Computed values

Task: estimate the AM05 result for BiZnCu$_6$ in Pmm2.
Answer: density of states within about 0.2 eV of the Fermi energy 0.271 states/eV per atom

Task: estimate the PW91 result for BiAg$_4$ in Ccce (at a pressure of 0.5 GPa).
Answer: density of states within about 0.2 eV of the Fermi energy 0.317 states/eV per atom

Task: estimate the PBEsol result for diplatinum silicide in Fm$\bar{3}$m.
Answer: density of states within about 0.2 eV of the Fermi energy 0.551 states/eV per atom and avg. Fermi velocity v$_F$ 5.060 10⁵ m/s

Q: What does PBEsol give for Al4Sb3N in P-43m?
A: The density of states within about 0.2 eV of the Fermi energy is 0.382 states/eV per atom.

Q: What does LDA give for Mn$_2$GeB in Pmn2$_1$?
A: The density of states within about 0.2 eV of the Fermi energy is 0.874 states/eV per atom, the spin polarisation in the vicinity of the Fermi level is -4.87 % and the maximum spin magnetic moment on a single atom is 1.547 μB.

Task: estimate the revTPSS result for FeCo2Ni in P4/mmm (-1% biaxial strain in the (100) plane).
Answer: density of states within about 0.2 eV of the Fermi energy 0.809 states/eV per atom, avg. Fermi velocity v$_F$ 3.403 10⁵ m/s, spin polarisation in the vicinity of the Fermi level -62.16 % and maximum spin magnetic moment on a single atom 2.637 μB

Q: What does PBEsol give for NbHfN$_2$ in P$\bar{6}$m2 (at a pressure of 5 GPa)?
A: The density of states within about 0.2 eV of the Fermi energy is 0.329 states/eV per atom and the avg. Fermi velocity v$_F$ is 4.805 10⁵ m/s.

Q: What does PBE+D3(BJ) give for Ni$_2$Ru$_3$Ge$_2$Si$_3$ in Cmmm?
A: The density of states within about 0.2 eV of the Fermi energy is 0.318 states/eV per atom.

Task: estimate the SCAN result for manganese gallium nitride in Pm$\bar{3}$m.
Answer: density of states within about 0.2 eV of the Fermi energy 0.572 states/eV per atom, spin polarisation in the vicinity of the Fermi level -54.46 % and maximum spin magnetic moment on a single atom 3.164 μB
Experiment gives it an ordered moment of 2.34 μB (cubic, for Mn, 4.2 K).

Q: What does PBEsol+SOC give for Co in I4/mmm?
A: The density of states within about 0.2 eV of the Fermi energy is 1.232 states/eV per atom, the avg. Fermi velocity v$_F$ is 3.518 10⁵ m/s and the maximum spin magnetic moment on a single atom is 1.739 μB.
Measurements on Co (phase not stated) find an ordered moment of 1.71 μB (for Co, net of 3d and 4s parts, neutron diffraction).

Task: estimate the PBE result for ruthenium dioxide in P4$_2$/mnm.
Answer: density of states within about 0.2 eV of the Fermi energy 0.574 states/eV per atom

Task: estimate the rev-vdW-DF2 result for vanadium(III) oxychloride in Pmmn (under biaxial strain of -1.6% in the (001) plane).
Answer: density of states within about 0.2 eV of the Fermi energy 0.816 states/eV per atom, spin polarisation in the vicinity of the Fermi level 100 %, maximum spin magnetic moment on a single atom 1.868 μB, elastic strain energy 4.654 meV/atom and mean biaxial stress (tension positive) -2.828 GPa
In the lab, unstrained VOCl (Pmmn) shows an ordered moment of 1.3 μB (for V, 2 K, neutron powder diffraction).